Calculated properties

Q: What does r2SCAN give for Pb3SnHf2O9 (lead tin hafnium oxide) [P4/mmm] (remark: doubtful)?
A: The average electron effective mass is 0.30 mₑ.

Q: What does PBE+D4 give for Ba2H3NO6 [P-62m] (+2% uniaxial strain along [0001], other dimensions held) (remark: doubtful)?
A: The orientationally averaged effective hole mass (harmonic average) is 1.687 mₑ.

Task: estimate the PBE+D3(BJ) result for VSeTe [P-6m2] (P-6m2 order with 30% unlike pairs).
Answer: mean atomic volume 21 Å3/atom

Task: estimate the r2SCAN+D3(BJ) result for InGaTe2 (indium gallium telluride) [C2/m].
Answer: N(E) within ~0.2 eV of E_F 0.429 states/eV per atom

Q: What does r2SCAN give for Mg3SeTe2 [C2/m]?
A: The ⟨d⟩ from the Mg site to its 6 NNs is 2.898 Å.

Task: estimate the r2SCAN result for SnPbSi6 [R3m].
Answer: frequency of the lowest Γ-point optical mode (negative values denote imaginary frequencies) 62.15 1/cm

Task: estimate the PBEsol result for Cu3Mg2CdAs4 (copper magnesium cadmium arsenide) [P-42m] (on the lattice of Cu3Mg2CdP4).
Answer: average nearest-neighbour interatomic distance 2.405 Å and ⟨d⟩ from the As site to its 6 NNs 2.467 Å

Task: estimate the LDA result for PtCrO2 [C2/m] (+1.2% uniaxial strain along [001]).
Answer: N(E) within ~0.4 eV of E_F 0.230 states/eV per atom and maximum local spin moment 2.371 Bohr magnetons

Q: What does PBE give for ScAlO3 [I4/mcm]?
A: The ΔH_f is -3.1 eV atom⁻¹.

Q: What does PBEsol give for NiSi (nickel silicide) [Pmmn] (+3.6% biaxial strain in the (010) plane) (remark: without LO-TO splitting)?
A: The highest-frequency Γ mode without LO–TO splitting is 375 1/cm.
In the lab, NiSi (Pnma) shows a highest zone-centre phonon of 398 cm⁻¹ (film, Raman scattering at room temperature).

Q: What does rigid-ion Morse (force field) give for BaSr2Zr3O9 (barium strontium zirconium oxide) [P4/mmm]?
A: The G_H is 101.4 GPa, the modulus of elasticity (Hill average) is 256.4 GPa, the single-crystal elastic constant C11 is 391.5 GPa, the single-crystal elastic constant C12 is 76.46 GPa, the single-crystal elastic constant C13 is 75.49 GPa and the single-crystal elastic constant C33 is 392.0 GPa.

Task: estimate the PBE+U result for Ag2Cr9O19 (silver chromium oxide) [C2/m].
Answer: magnetization M 0.6 μB per atom

Q: What does PBEsol give for TiMoN2O2 [C2/m] (-1% biaxial strain in the (010) plane)?
A: The maximum distance from O to its first-shell neighbors is 1.908 Å and the out-of-plane strain normal to (010) is 0.638 %.

Task: estimate the PBE result for HfW2TiO8 (hafnium tungsten titanium oxide) [Cmmm].
Answer: N(E) within ~0.4 eV of E_F 0.419 states/eV per atom

Task: estimate the EAM (force field) result for ZrTaCu2 [P4mm].
Answer: single-crystal elastic constant C44 75.57 GPa

Task: estimate the PBEsol result for NbCo2Ru [P4/mmm].
Answer: single-crystal elastic constant C13 199.6 GPa, single-crystal elastic constant C33 398.0 GPa, single-crystal elastic constant C44 184.0 GPa, Hill-averaged Poisson ratio 0.286, v_L (polycrystal) 6.615 km s⁻¹ and transverse acoustic velocity v_T in polycrystalline form 3.622 km s⁻¹